Computed values

Q: What does HSE06 give for berndtite (SnS2) [P-3m1, #164]?
A: The calculated VBM–CBM gap is 2.1 eV.
As measured, it has a band gap of 2.25 eV (2H polytype, hexagonal layered, single crystal, 300 K, FTIR optical absorption).

Task: estimate the PBEsol result for Al3P2As [P3m1, #156] (+1.5% uniaxial strain along [1-100]).
Answer: mean atomic volume 21 Å3/atom

Q: What does PBE give for a sheet of VSSe (+0.5% biaxial strain in its plane) (remark: without LO-TO splitting)?
A: The ω_max(Γ) is 401 cm⁻¹.

Q: What does MACE-MPA-0 (machine-learned potential) give for GaBN2 [P3m1, #156]?
A: The C44 is 90.92 GPa, the VRH Poisson's ratio is 0.298, the empirically predicted hardness H_V is 16.50 GPa, the polycrystalline P-wave velocity is 8.511 km s⁻¹, the isotropic aggregate V_S is 4.568 km s⁻¹ and the elastic-constant Debye temperature T_D is 741.0 K.